Formula & Symmetry & Case & Method & Remark & Result & expt. \\
\hline
Cs$_{4}$GeSiAs$_{4}$ & I222 & - & HSE06 & - & theoretical direct band gap 1.96 eV; theoretical energy gap including spin-orbit interaction 1.56 eV & - \\
Co$_{8}$AgCa$_{11}$Ge$_{12}$O$_{48}$ & C2 & - & r2SCAN+U & - & modulus of elasticity in shear 67 GPa; Young's modulus 172 GPa & - \\
FeAl$_{7}$BAs$_{9}$O$_{36}$ & C2 & - & r2SCAN+U & the magnetic order is undecided & largest atomic magnetic moment 3.82 μ_B; magnetisation μ$_{0M}$ 0.08 T; energy gain of the FM state over the most stable alternative spin configuration 0.0 meV per magnetic atom & - \\
NiScBN & P4/nmm & neutral N vacancy, N-rich & r2SCAN & - & formation energy 3.3 eV & - \\
Bi$_{2}$CaSe$_{4}$ & R$\bar{3}$m & - & HSE06 & - & theoretical E$_{gap}$ 1.3 eV & - \\
NaLi2Mg6Ga3Te12 & P1 & - & r2SCAN+rVV10 & - & net magnetization 0.0 μB per atom & - \\
Mg3GeTe & R-3m & - & r2SCAN+rVV10 & - & theoretical direct band gap 1.74 eV & - \\
LiCuCdSiSe2S2 & C2 & - & r2SCAN+rVV10 & - & incompressibility 58 GPa & - \\
TaTi$_{2}$HfC$_{3}$N(01$\bar{1}$8) surface & R3m & - & r2SCAN & - & NH$_{3}$ adsorption energy ΔE$_{ads}$ in the molecular state from r2SCAN -1.00 eV & - \\
monoclinic gallium monotelluride & - & - & HSE06 & - & mean atomic volume 34 Å³ per atom & volume 29.94 Å³/atom (diffraction) \\
ReAl$_{11}$Ga$_{12}$N$_{24}$(10$\bar{1}$0) surface & R3 & - & r2SCAN & - & surface energy σ 2.1 J m-2 & - \\
thallous tungstate(100) surface & P$\bar{1}$ & another cut & r2SCAN+rVV10 & - & surface energy σ 0.5 J m-2 & - \\
Cs2MgS3 & P-1 & no spin & r2SCAN+rVV10 & - & mean atomic volume 32 Å³ per atom & - \\
W$_{3}$Ta & Immm & - & r2SCAN & - & incompressibility 290 GPa & - \\
Ga$_{3}$Y & P6$_{3}$/mmc & elements: metals & r2SCAN & - & minimum anti-site pair energy 3.12 eV & - \\
BiSnGa(103) surface & I4mm & - & RPBE & - & surface energy σ 0.2 J m-2 & - \\